Simulation summary

AlGa7Se5S3 (P3m1, no. 156), (0001) in-plane biaxial strain of +2.25%, no out-of-plane cell relaxation / rev-vdW-DF2 / theoretical energy gap: 0.63 eV
NiPt2Ti2ZrGe3 (Imm2, no. 44) / PBEsol / relative energy vs. Cm ordering: -5.414 meV per atom
MnCo2Al4 (R-3m) / revTPSS / net magnetic moment μ: 0.45 μ_B/atom
NiEuGe3 (I4mm, no. 107) / PBEsol / largest on-site spin moment: 6.478 μ_B
VTlCsF2Br4 (I-4m2, no. 119) / WC / largest on-site spin moment: 0.921 μ_B
Sc3In3TiSe8 (R-3m) / BEEF-vdW / G_VRH: 21.78 GPa / modulus of elasticity (Hill average): 53.59 GPa / elastic constant C11: 73.42 GPa / elastic constant C12: 18.33 GPa / elastic constant C13: 16.74 GPa / elastic constant C33: 51.92 GPa
Ga2In2NSb3 (R-3m, no. 166) / SevenNet-0 (machine-learned potential) / enthalpy of formation: 0.20 eV/atom
Al3CuCo3 (R3m, no. 160) / PBEsol (remark: doubtful) / atomic volume: 12.3 Å³/atom
vanadium diarsenide (I4/mmm, no. 139) / PBEsol / elastic constant C13: 101.1 GPa / elastic constant C33: 173.2 GPa / elastic constant C44: 61.98 GPa / polycrystalline Poisson's ratio ν (Hill average): 0.276 / longitudinal sound velocity vl (polycrystalline): 5.580 km s⁻¹ / polycrystalline transverse sound velocity: 3.106 km s⁻¹
CrPt4AuP (P4/mmm) / PBEsol / ρ_calc: 16.62 g/cm^3 / mean nearest-neighbour (NN) spacing: 2.524 Å / lattice parameter a: 3.924 Å / unit-cell parameter c: 6.878 Å / ⟨d⟩ from the Au site to its 12 NNs: 2.801 Å
germanium diselenide (P41212, no. 92) / MACE-MPA-0 (machine-learned potential) / atomic volume: 28.4 Å³/atom
SnGeSi2O8 (P3, no. 143) / optB88-vdW / electron band mass: 1.14 m_e
PtTi4Al5 (P4/m), +1.2% uniaxial strain along [001] / vdW-DF-C09 / density of states N(E) averaged over approximately EF ± 0.2 eV: 0.598 states/eV per atom
WCo7 (Fm-3m), -1% biaxial strain in the (001) plane / EAM (force field) / atomic volume: 11.8 Å³/atom
ScY5Sb6 (C2/m, no. 12), +1.5% biaxial strain parallel to (001) / PBEsol / density of states N(E) averaged over approximately EF ± 0.4 eV: 0.180 states/eV per atom / ΔE vs. the undeformed cell: 3.345 meV per atom / average in-plane stress (σxx + σyy)/2 (tensile > 0): 1.297 GPa
NbCo2 (P63/mmc), -1.5% uniaxial strain along [0001] / PBEsol / atomic volume: 12.2 Å³/atom [experimental value: unstrained NbCo2 (Fd-3m): volume 12.95 Å³/atom (diffraction)]